| Formula | Space group | measured | Functional | Average volume per atom [Å^3/atom] |
|---|---|---|---|---|
| CrNiSb2 | P-3m1 | - | r2SCAN | 19.2 |
| Ni3S2 | R32 | volume 13.60 Å³/atom (diffraction) | r2SCAN | 13.1 |